| Compound | Symmetry | Case | experiment | Method | Remark | Result |
|---|---|---|---|---|---|---|
| tetragonal BiCl₆Cs₂Na | P4/mmm | at 8 GPa | BiCl6Cs2Na (Fm-3m) at ambient pressure: volume 31.87 Å³/atom (298 K, diffraction) | PET-OMat-S (machine-learned potential) | - | V/N 27 Å3/atom |
| tetragonal AlCoPtTi | P4mm | - | - | PBEsol | - | formation enthalpy -0.7 eV per atom |
| monoclinic As₂In₄PSb | Pm | -2% uniaxial strain along [010] | - | LDA | - | d_max from In to its first coordination shell 2.764 Å; average strain perpendicular to the loading direction 0.560 % |
| YScInN3 | P3m1 | +3.6% shear strain between [11-20] and [0001] | - | PET-OMat-S (machine-learned potential) | - | energy relative to the unstrained structure 4.018 meV per atom; τ_shear 2.748 GPa |
| trigonal MnO₂Zn | P3m1 | spins alternating (0001) planes | - | PBEsol | - | cell length a 3.294 Å; c 5.312 Å; ρ_calc 5.066 g cm⁻³; mean nearest-neighbour (NN) spacing 1.997 Å |
| Al2AsSb | P3m1 | -2% biaxial strain in the (0001) plane | - | HSE06@PBE | - | calculated smallest direct gap 1.060 eV |
| t-Se | - | +3% uniaxial strain along [11-20] | unstrained Se (P3221): volume 27.10 Å³/atom (diffraction) | PBE+D3(BJ) | - | V/N 25 Å3/atom |
| tetragonal ordered InP₀.₇₅As₀.₂₅ | I4̄2m | - | - | r2SCAN | - | hole conductivity effective mass (directional harmonic mean) 0.134 m₀; Hill shear modulus 33.18 GPa; modulus of elasticity (Hill average) 85.17 GPa; C11 94.26 GPa; C12 51.21 GPa |
| triclinic ordered Hf₀.₂₅Zr₀.₇₅O₂ | P1 | +3% uniaxial strain along [001] | - | PBE | - | energy relative to the unstrained structure 7.176 meV per atom; uniaxial tensile stress (negative in compression) 6.829 GPa |
| AlSb | - | - | formation enthalpy -50.4 kJ/mol (298 K) | PET-OMat-S (machine-learned potential) | - | formation enthalpy -0.1 eV per atom |
| Te2V2O9 | Fdd2 | -1.5% biaxial strain in the (001) plane | - | PBEsol | - | energy relative to the unstrained structure 1.747 meV per atom; average in-plane stress (tensile positive) -1.158 GPa |
| MnCoS | F-43m | - | - | LDA | - | V/N 12 Å3/atom |
| tetragonal CuInSn | I4mm | - | - | rev-vdW-DF2 | - | V/N 21 Å3/atom |
| tetragonal BiInO₂Te | I4mm | - | - | PBE | - | V/N 20 Å3/atom |
| monoclinic As₂Ga₅P₂Sb | Cm | +1% biaxial strain in the (001) plane | - | PET-OMAD-S+D3(BJ) (machine-learned potential) | - | energy relative to the unstrained structure 1.666 meV per atom; average in-plane stress (tensile positive) 1.192 GPa |
| monoclinic Br₃Cl₃Cs₂PbSn | Pm | at 3 GPa | - | LAK | - | hole conductivity effective mass (directional harmonic mean) 0.207 m₀ |
| CdHgTe2 | P-4m2 | - | - | PBE+D3(BJ) | - | Hill shear modulus 11.83 GPa; modulus of elasticity (Hill average) 32.29 GPa; C11 59.67 GPa; C12 24.56 GPa; C13 35.13 GPa; C33 48.10 GPa |
| tetragonal AgInSe₂ | P4/nmm | +1.5% biaxial strain in the (001) plane | - | PBEsol | - | near-Fermi-level density of states (DOS, window half-width ≈ 0.2 eV) 0.304 states/eV per atom; average in-plane stress (tensile positive) 1.125 GPa |
| ScAlO3 | R32 | on the lattice of InAlO3 | - | LDA | - | hole conductivity effective mass (directional harmonic mean) 1.128 m₀ |
| B2 CoAl | Pm-3m | - | - | PBEsol | doubtful | Fermi velocity averaged over the Fermi surface 2.929 10⁵ m/s |
| monoclinic CdO₆Sn₅ | Cm | - | - | r²SCAN+rVV10 | - | V/N 17 Å3/atom |
| hexagonal Al₅C₃N | P6₃/mmc | +1% uniaxial strain along [0001] | - | PBE0@PBE | - | calculated smallest direct gap 3.831 eV |
| Bi2S3 | - | sheet | - | r2SCAN | - | CBM depth below vacuum 4.3 eV |
| rhombohedral S₂Se₂TeZn₅ | R3m | - | - | PBE | doubtful: the gap is so narrow that the bands may be inverted | hole conductivity effective mass (directional harmonic mean) 0.253 m₀ |
| rhombohedral MgN₂Si | R3m | +3% biaxial strain in the (0001) plane, other dimensions held | - | PET-OMat-S+D3(BJ) (machine-learned potential) | - | energy relative to the unstrained structure 23.26 meV per atom; average in-plane stress (tensile positive) 10.71 GPa |
| SnSeTe | - | sheet | - | PBE+SOC | - | near-Fermi-level density of states (DOS, window half-width ≈ 0.2 eV) 0.352 states/eV per atom |
| Ag | - | - | volume 17.05 Å³/atom (293 K, diffraction) | r²SCAN+rVV10 | - | V/N 17 Å3/atom |
| tetragonal CaO₆PbTi₂ | I4̄2m | - | - | r2SCAN | - | lowest ω_opt(Γ) (< 0 if imaginary) -117.9 1/cm |
| orthorhombic BiNbO₆Sr₂ | Amm2 | - | - | r2SCAN | - | ρ_calc 4.129 g cm⁻³; mean nearest-neighbour (NN) spacing 2.027 Å; cell length a 7.739 Å; b-axis lattice constant 6.125 Å; c 9.725 Å; average of the 11 shortest interatomic distances from the Sr site 3.232 Å |
| tetragonal ordered Ba₀.₅Sr₀.₅Bi₃ | P4/mmm | - | - | PET-OMAD-S (machine-learned potential) | - | lowest ω_opt(Γ) (< 0 if imaginary) 37.17 1/cm |
| orthorhombic O₆Pb₂SnTi | Pmm2 | -0.75% biaxial strain in the (001) plane | - | SevenNet-l3i5 (machine-learned potential) | - | energy relative to the unstrained structure 0.599 meV per atom; average in-plane stress (tensile positive) -0.685 GPa |
| SrPbSnTiO6 | I-4 | +1.5% biaxial strain in the (100) plane, other dimensions held | - | LDA | - | hole conductivity effective mass (directional harmonic mean) 1.232 m₀; energy relative to the unstrained structure 6.754 meV per atom; average in-plane stress (tensile positive) 5.951 GPa |